DFT results

crystal, symmetry, case, measured, theory, remark, result
tetragonal ScTaMn₄, "P4/mmm, no. 123", -, -, DFT-PBEsol, -, density of electronic states g(E) within roughly 0.2 eV on either side of the Fermi level 1.178 states/eV per atom; spin polarization P close to the Fermi level 11.55 %; largest single-site spin moment (m_max) 1.271 μB
orthorhombic Si₄CSn₃, "Pmm2, no. 25", ε_biax = +2% in the (001) plane, -, DFT (r2SCAN), -, density of electronic states g(E) within roughly 0.2 eV on either side of the Fermi level 0.122 states/eV per atom; energy relative to the unstrained structure 6.383 meV atom⁻¹; mean in-plane stress σ∥ (positive = tensile) 2.285 GPa
tetragonal TiPdAu, "I4mm, no. 107", -, -, hybrid DFT (HSE06), -, density of electronic states g(E) within roughly 0.2 eV on either side of the Fermi level 0.317 states/eV per atom; mean carrier speed at the Fermi energy 5.578 10⁵ m/s
Sc2Mg3Ge, Pm, -, -, rev-vdW-DF2, -, density of electronic states g(E) within roughly 0.2 eV on either side of the Fermi level 0.907 states/eV per atom
tetragonal Mo₃Cr₅, "P4/mmm, no. 123", -, -, DFT-PBEsol, -, density of electronic states g(E) within roughly 0.2 eV on either side of the Fermi level 0.701 states/eV per atom
monoclinic CoNiSi₂, "P2₁, no. 4", ε_biax = +1.2% in the (010) plane, -, DFT-PBEsol, "doubtful: the average over energy may be far from the value at the Fermi level itself, and can even change the other way", density of electronic states g(E) within roughly 0.2 eV on either side of the Fermi level 0.407 states/eV per atom
CaLaPd2Si4, Amm2, -, -, N12, -, density of electronic states g(E) within roughly 0.2 eV on either side of the Fermi level 0.416 states/eV per atom
tetragonal Au₅Al₂, "I4/mmm, no. 139", P = 2.5 GPa, -, DFT-PBEsol, -, density of electronic states g(E) within roughly 0.2 eV on either side of the Fermi level 0.276 states/eV per atom
cubic Ba₆MgPbO₂, "Fm3̄m, no. 225", -, -, hybrid DFT (HSE06), -, density of electronic states g(E) within roughly 0.2 eV on either side of the Fermi level 0.826 states/eV per atom
trigonal HfWSe₂Te₂, "P3m1, no. 156", P = 1.5 GPa, -, r2SCAN+rVV10, -, density of electronic states g(E) within roughly 0.2 eV on either side of the Fermi level 0.265 states/eV per atom
tetragonal ErTiSi, "P4/nmm, no. 129", -, "ordered moment = 8.4 μB (for Er, 2 K, neutron powder diffraction)", WC, -, density of electronic states g(E) within roughly 0.2 eV on either side of the Fermi level 6.124 states/eV per atom; spin polarization P close to the Fermi level -83.55 %; largest single-site spin moment (m_max) 2.522 μB
Mn8Sn, I4/mmm, "+2% uniaxial strain along [001], other dimensions held", -, DFT-PBEsol, -, density of electronic states g(E) within roughly 0.2 eV on either side of the Fermi level 1.194 states/eV per atom; energy relative to the unstrained structure 4.814 meV atom⁻¹; stress along the uniaxial loading direction (positive for tension) 6.500 GPa
Cu3AsS4, P-43m, -, -, SCAN, -, density of electronic states g(E) within roughly 0.2 eV on either side of the Fermi level 0.284 states/eV per atom
tetragonal CrCoFe₆, "I4/mmm, no. 139", -, -, DFT (r2SCAN), doubtful, density of electronic states g(E) within roughly 0.2 eV on either side of the Fermi level 0.672 states/eV per atom; spin polarization P close to the Fermi level -0.49 %; modulus of rigidity (Hill average) 79.88 GPa; E_Hill 204.5 GPa; largest single-site spin moment (m_max) 2.826 μB; orbital moment of the most magnetic element 0.044 μB
rhombohedral Ag₂IrI₆, "R3̄, no. 148", -, -, r2SCAN+D3(BJ), -, density of electronic states g(E) within roughly 0.2 eV on either side of the Fermi level 0.961 states/eV per atom; modulus of rigidity (Hill average) 7.28 GPa; E_Hill 19.63 GPa; C11 45.41 GPa; C12 27.53 GPa; C13 11.47 GPa
ZrTeSe2, Pm, -, -, DFT (LDA), -, density of electronic states g(E) within roughly 0.2 eV on either side of the Fermi level 0.179 states/eV per atom
rhombohedral CuGaSeTe, "R3m, no. 160", -, -, MN12-L, -, density of electronic states g(E) within roughly 0.2 eV on either side of the Fermi level 0.262 states/eV per atom
tetragonal ZrZn₂Sb, "I4̄m2, no. 119", -, -, DFT (r2SCAN), -, density of electronic states g(E) within roughly 0.2 eV on either side of the Fermi level 0.343 states/eV per atom; mean carrier speed at the Fermi energy 5.610 10⁵ m/s
tetragonal Pd₇In, "I4/mmm, no. 139", -3% [001] uniaxial strain, -, WC, -, density of electronic states g(E) within roughly 0.2 eV on either side of the Fermi level 1.279 states/eV per atom
HgInSb, C2/m, -, -, hybrid DFT (HSE06), -, density of electronic states g(E) within roughly 0.2 eV on either side of the Fermi level 0.292 states/eV per atom
orthorhombic ScHfAu₄Si₂, "Amm2, no. 38", ε_biax = -1.6% in the (001) plane, -, HSE12s+SOC, -, density of electronic states g(E) within roughly 0.2 eV on either side of the Fermi level 0.214 states/eV per atom
orthorhombic MgRuAl, "Amm2, no. 38", -, -, DFT (LDA), -, density of electronic states g(E) within roughly 0.2 eV on either side of the Fermi level 0.393 states/eV per atom
cubic CuNb, "Pm3̄m, no. 221", -, -, DFT-PBEsol, -, density of electronic states g(E) within roughly 0.2 eV on either side of the Fermi level 0.654 states/eV per atom; mean carrier speed at the Fermi energy 4.161 10⁵ m/s
Ag3Bi2, C2/m, on the lattice of Ag3In2, -, r2SCAN+SOC, -, density of electronic states g(E) within roughly 0.2 eV on either side of the Fermi level 0.409 states/eV per atom
orthorhombic Ti₄CoCu₃, "Pmm2, no. 25", -, -, BLYP, -, density of electronic states g(E) within roughly 0.2 eV on either side of the Fermi level 1.165 states/eV per atom; spin polarization P close to the Fermi level 1.44 %; largest single-site spin moment (m_max) 0.070 μB
tetragonal Pd₂CuIn, "P4/mmm, no. 123", -, -, MS1, -, density of electronic states g(E) within roughly 0.2 eV on either side of the Fermi level 0.220 states/eV per atom; mean carrier speed at the Fermi energy 6.655 10⁵ m/s
C49 zirconium disilicide, -, ε_biax = -1% in the (010) plane, -, DFT (r2SCAN), -, density of electronic states g(E) within roughly 0.2 eV on either side of the Fermi level 0.237 states/eV per atom; energy relative to the unstrained structure 3.323 meV atom⁻¹; mean in-plane stress σ∥ (positive = tensile) -3.171 GPa
hexagonal URhAl, "P6̄2m, no. 189", -, "ordered moment = 0.94 μB (ZrNiAl type, for U, polarized neutron diffraction)", PBEsol+SOC, -, density of electronic states g(E) within roughly 0.2 eV on either side of the Fermi level 1.677 states/eV per atom; largest single-site spin moment (m_max) 1.361 μB; maximum on-site orbital magnetic moment (absolute value) 1.496 μB
tetragonal Ni₅GaSe₂, "I4/mmm, no. 139", ε_biax = -1% in the (001) plane, -, r2SCAN+rVV10, -, density of electronic states g(E) within roughly 0.2 eV on either side of the Fermi level 0.481 states/eV per atom; energy relative to the unstrained structure 1.733 meV atom⁻¹; mean in-plane stress σ∥ (positive = tensile) -2.065 GPa
delta-tungsten monocarbide, -, +1.5% [112̄0] uniaxial strain, -, LAK, -, density of electronic states g(E) within roughly 0.2 eV on either side of the Fermi level 0.120 states/eV per atom
tetragonal Nb₇Mo, "P4/mmm, no. 123", -, -, DFT (LDA), -, density of electronic states g(E) within roughly 0.2 eV on either side of the Fermi level 1.186 states/eV per atom
rhombohedral AgCu₂Bi₄, "R3̄m, no. 166", -, -, DFT-PBEsol, -, density of electronic states g(E) within roughly 0.2 eV on either side of the Fermi level 0.430 states/eV per atom